DFT results

HSE06 gives NbBr₂F₂ (space group Immm, #71) a theoretical minimum direct band gap of 3.02 eV.
HSE06 predicts that Li₄WO₅ (space group I4, #79) has a theoretical minimum direct band gap of 4.91 eV and a theoretical band-gap energy (incl. SOC) of 4.74 eV. In experiments on Li4WO5 (P-1), the optical gap is 4.12 eV (powder, absorption onset in UV-Vis diffuse reflectance) and the band gap is 4.12 eV (powder, UV-Vis diffuse reflectance).
HSE06 predicts that grumiplucite (Bi₂HgS₄) has a theoretical minimum direct band gap of 1.90 eV. Measurements on it find a band gap of 1.41 eV (powder, diffuse reflectance).
HSE06 predicts that LuSI (space group Pmmn, #59) has a theoretical minimum direct band gap of 3.56 eV.